Simulation summary

Q: What does r²SCAN give for LiOH·H2O (space group C2/m)?
A: The atomic volume is 7.5 Å³ per atom.
When LiOH·H2O (C2/m) is measured, the volume is 7.59 Å³/atom (diffraction).

Task: estimate the r²SCAN result for UCuPN (space group P4/nmm).
Answer: negative of the reaction energy with ice 0.93 eV per molecule

Task: estimate the r²SCAN result for YbC6 (space group P63/mmc).
Answer: bulk modulus B 175 GPa

Q: What does r²SCAN give for Pd6BeTl2 (space group Fm-3m)?
A: The magnetic moment per atom is 0.00 μB/atom.

Task: estimate the r2SCAN+rVV10 result for (ClO2)RuF6 (space group P2/c).
Answer: crystallographic density D_x 3.45 g/cm^3, formation energy ΔE_cp relative to the most competing phases -37 meV atom⁻¹ and cohesive energy (E_coh) 3.24 eV atom⁻¹

Task: estimate the r²SCAN result for Na6Mn5Te8 (space group C2).
Answer: formation enthalpy -0.86 eV atom⁻¹

Q: What does r2SCAN+rVV10 give for ferrous hydroxide (space group P-3m1)?
A: The atomic volume is 8.1 Å³ per atom.
In the lab, Fe(OH)2 (Cmcm) shows a volume of 7.45 Å³/atom (diffraction).

Q: What does HSE give for PbLaSbO6 (space group P6322)?
A: The computed bandgap is 3.64 eV.